MgHOF in Pnma, orthorhombic by DFT-LDA => theoretical widest gap near the Fermi level 4.635 eV, theoretical gap between filled and empty levels 4.635 eV
CoTcCl6 in P-31m, trigonal, neutral Tc-on-Cl antisite defect (TcCl), 24-atom cell by HSE03 (remark: doubtful) => theoretical widest gap near the Fermi level 1.262 eV, theoretical gap between filled and empty levels 1.262 eV, net spin moment of the cell 6 μB
Cd4S3Te in Pm, Tl substituting for Cd (site 2 of 4), 1 in 16 by DD-RSH-CAM (remark: doubtful) => theoretical widest gap near the Fermi level 0.643 eV
Pb3SnS3Se in Cm, monoclinic by optB88-vdW => theoretical widest gap near the Fermi level 0.429 eV, theoretical gap between filled and empty levels 0.429 eV
Pb5SnTe6 in P2/m, monoclinic, neutral vacancy on the Pb sublattice (VPb) (site 2 of 3), 24-atom cell by r2SCAN-L => theoretical widest gap near the Fermi level 0.835 eV, theoretical gap between filled and empty levels 0.000 eV
Hf3S3Se2Te, neutral S-on-Se antisite defect (SSe) (site 1 of 2) in a sheet, 27-atom cell by HSEsol => theoretical widest gap near the Fermi level 0.732 eV, theoretical gap between filled and empty levels 0.732 eV
β-lithium orthotantalate by HISS => theoretical widest gap near the Fermi level 7.189 eV, theoretical gap between filled and empty levels 7.189 eV [experimental value: smallest direct gap 4.85 eV (diffuse reflectance)]
Cd5ZnO6 in C2/m, monoclinic, Bi atom occupying a Cd lattice site (BiCd) (site 2 of 3), 20% Bi by r2SCAN+SOC => theoretical widest gap near the Fermi level 1.545 eV, theoretical gap between filled and empty levels 0.000 eV [experimental value: Cd5ZnO6 (alloy, Fm-3m): optical gap 2.88 eV (film, optical absorption)]